{"formula": "trigonal TaNb2TiN4", "sg": "P3m1, #156", "xc": "GGA-PBEsol", "B0 [GPa]": 325}
{"formula": "tetragonal Er2SbO2", "sg": "I4/mmm, #139", "xc": "HSE06 hybrid DFT", "density of states N(E) averaged over approximately EF ± 0.2 eV [states/eV per atom]": 0.107, "degree of spin polarisation around EF [%]": 0.00, "largest atomic spin magnetic moment [Bohr magnetons]": 2.966}
{"formula": "SnCSi", "sg": "P3m1", "xc": "DFT-LDA", "computed bandgap [eV]": 0.00}
{"formula": "Sc3Ir2Ga", "sg": "P4/mmm", "xc": "r2SCAN meta-GGA", "remark": "doubtful", "density of states N(E) averaged over approximately EF ± 0.2 eV [states/eV per atom]": 0.342}
{"formula": "tetragonal SrAl2Te4", "sg": "I422, #97", "xc": "r2SCAN meta-GGA", "a-axis lattice constant [angstrom]": 8.401, "lattice constant c [angstrom]": 6.717, "volumetric mass density [g cm⁻³]": 4.568, "nearest-neighbor distance averaged over all atoms [angstrom]": 2.763, "mean bond length at the Al site for 4-fold coordination [angstrom]": 2.633}
{"formula": "monoclinic InAl2SbAs2", "sg": "Cm, #8", "xc": "r2SCAN meta-GGA", "mean atomic volume [Å3/atom]": 26.7}
{"formula": "monoclinic ZrSe2Br2", "sg": "C2/m, #12", "xc": "MACE-MPA-0+D3(BJ) (machine-learned potential)", "remark": "without LO-TO splitting", "top zone-centre optical mode [1/cm]": 274}
{"formula": "orthorhombic SnGe2Si5", "sg": "Pmm2, #25", "case": "-2.4% biaxial strain in the (100) plane", "xc": "r2SCAN meta-GGA", "mean atomic volume [Å3/atom]": 21.6}
{"formula": "tetragonal AgAlTe2 (silver aluminum telluride)", "sg": "P42/m, #84", "xc": "HSE06 hybrid DFT", "mean atomic volume [Å3/atom]": 38.9, "measured": "AgAlTe2 (I-42d): volume = 29.31 Å³/atom (diffraction)"}
{"formula": "rhombohedral La2TeS", "sg": "R3m, #160", "xc": "r2SCAN meta-GGA", "Fermi-surface average of vF [10⁵ m/s]": 2.761}
{"formula": "alpha-lithium oxide", "case": "+3% uniaxial strain along [001]", "xc": "r2SCAN meta-GGA", "mean atomic volume [Å3/atom]": 8.2, "measured": "unstrained Li2O (Fm-3m): volume = 8.19 Å³/atom (diffraction)"}
{"formula": "tetragonal TaAgPtZn", "sg": "I-4m2, #119", "xc": "HSE06 hybrid DFT", "remark": "doubtful: it relaxed to a cell whose proportions differ from the given one's by over 8%; without LO-TO splitting", "top zone-centre optical mode [1/cm]": 161}
{"formula": "monoclinic Sr2ZnNAs", "sg": "P21/m, #11", "case": "on the lattice of Ba2ZnNAs", "xc": "r2SCAN+SOC", "computed bandgap [eV]": 0.73}
{"formula": "tetragonal Mo2IrZn", "sg": "P4/mmm, #123", "xc": "r2SCAN meta-GGA", "volumetric mass density [g cm⁻³]": 12.76, "nearest-neighbor distance averaged over all atoms [angstrom]": 2.663, "a-axis lattice constant [angstrom]": 3.766, "lattice constant c [angstrom]": 4.125, "average nearest-neighbor distance at the 12-coordinate Mo site [angstrom]": 2.750}
{"formula": "L11 PdAg", "sg": "R-3m, #166", "xc": "optB88-vdW", "density of states N(E) averaged over approximately EF ± 0.2 eV [states/eV per atom]": 0.484, "Fermi-surface average of vF [10⁵ m/s]": 6.463, "unscreened plasma energy averaged over polarisation directions [eV]": 6.218, "ħω_p,ab [eV]": 6.403, "ωp ∥ c [eV]": 5.829, "orientation-averaged ρλ product [10⁻¹⁶ Ω m²]": 9.347}
{"formula": "tetragonal Rb4GaBr5", "sg": "I4, #79", "xc": "LAK", "electron band mass [m_0]": 0.76}
{"formula": "trigonal KNaTeCl6", "sg": "P312, #149", "xc": "r2SCAN meta-GGA", "remark": "doubtful", "reciprocal of the direction-averaged inverse hole effective mass [m_0]": 3.406}
{"formula": "tetragonal FrRb2TaO4", "sg": "I-42m, #121", "case": "-2% biaxial strain in the (001) plane", "xc": "GGA-PBEsol", "mean atomic volume [Å3/atom]": 23.3}
{"formula": "tetragonal MgZnO2", "sg": "P-4m2, #115", "case": "at 1.5 GPa", "xc": "QSGW", "computed lowest direct band-gap energy E_dir [eV]": 5.606, "measured": "MgZnO2 (alloy, P63mc): band gap = 4.5 eV (film)"}
{"formula": "TiNb3", "sg": "Fm-3m", "xc": "revTPSS", "density of states N(E) averaged over approximately EF ± 0.2 eV [states/eV per atom]": 1.841, "Fermi-surface average of vF [10⁵ m/s]": 4.024}
{"formula": "CsNa2RhCl6", "sg": "R-3", "case": "on the lattice of CsAg2RhCl6", "xc": "r2SCAN meta-GGA", "remark": "without LO-TO splitting", "top zone-centre optical mode [1/cm]": 311}
{"formula": "inverse perovskite Sr3PbO", "xc": "GGA-PBEsol", "remark": "without LO-TO splitting", "top zone-centre optical mode [1/cm]": 238}
{"formula": "ilmenite-type calcium stannate", "case": "+2% biaxial strain in the (0001) plane, other dimensions held", "xc": "DFT-LDA", "E_strained − E_unstrained [meV/atom]": 12.19, "mean in-plane stress σ∥ (positive = tensile) [GPa]": 7.115}
{"formula": "rhombohedral KSbTe2", "sg": "R-3m, #166", "xc": "r2SCAN meta-GGA", "electron band mass [m_0]": 0.16}
{"formula": "tetragonal LaRhSn3", "sg": "I4mm, #107", "xc": "r2SCAN meta-GGA", "ρab (phonon-limited, 300 K) [uOhm cm]": 30.82, "phonon contribution to the c-axis resistivity at 300 K [uOhm cm]": 26.97, "electron-phonon mass enhancement parameter λ": 0.302, "average distance an electron travels between collisions at 300 K [nm]": 8.975}
{"formula": "orthorhombic VPd", "sg": "Pmma, #51", "case": "+1.5% uniaxial strain along [100]", "xc": "MEAM (force field)", "remark": "without LO-TO splitting", "top zone-centre optical mode [1/cm]": 257}
{"formula": "SrScPt2Zn", "sg": "F222", "xc": "GGA-PBEsol", "density of states N(E) averaged over approximately EF ± 0.4 eV [states/eV per atom]": 0.538}
{"formula": "monoclinic SnTi2Se6", "sg": "C2/m, #12", "xc": "DFT-LDA", "heat of formation [eV per atom]": -0.87}
{"formula": "monoclinic Ta2VMnCo2", "sg": "C2/m, #12", "xc": "GGA-PBEsol", "remark": "without LO-TO splitting", "top zone-centre optical mode [1/cm]": 348}
{"formula": "orthorhombic La2RuC", "sg": "Immm, #71", "xc": "PBEsol+DMFT", "maximum long-time d-shell magnetic moment in the paramagnetic phase [Bohr magnetons]": 0.158, "max. instantaneous d moment [Bohr magnetons]": 1.551, "effective mass enhancement": 1.107}
{"formula": "Nb3VO10", "sg": "Pm", "xc": "OFR2", "reciprocal of the direction-averaged inverse hole effective mass [m_0]": 2.143}
{"formula": "orthorhombic RuSbAs", "sg": "Pmn21, #31", "xc": "PET-OMat-S (machine-learned potential)", "remark": "without LO-TO splitting", "top zone-centre optical mode [1/cm]": 261}